First-principles data

We ran mBEEF on BaSn [Cmcm] and found that its volume per atom is 39.9 Å³/atom. In the lab, it shows a volume of 38.53 Å³/atom (diffraction).
When NbMo2CrN4 [P3m1] (P3m1 atomic arrangement with 14% mixed pairs) is calculated with DFT (r2SCAN), the volume per atom is 9.7 Å³/atom.
When Pb2Hg2S3Te [Amm2] is calculated with DFT (PBEsol), the volume per atom is 30.0 Å³/atom.
We ran MACE-MPA-0 (machine-learned potential) on MnFeNi6 [P4/mmm] (at 4 GPa) and found that its volume per atom is 11.1 Å³/atom.